DFT results

K4Nb2S11 in Pca21; PBE; volume per atom 27.8 Å³ per atom [experiment: volume 25.87 Å³/atom (293 K, diffraction)]
tetragonal AuCsI3 perovskite in I4/mmm, based on the r²SCAN-rVV10 crystal structure; CAM-B3LYP; calculated band gap 2.70 eV [experiment: optical gap 1.31 eV (distorted perovskite, optical reflectivity)]
CaZn2P2 in P-3m1; AM05; E_f -0.70 eV atom⁻¹
sulfate of potash (K2SO4) in Pnma; RPBE (remark: the highest polar mode's); Γ-point TO mode frequency 1076 cm⁻¹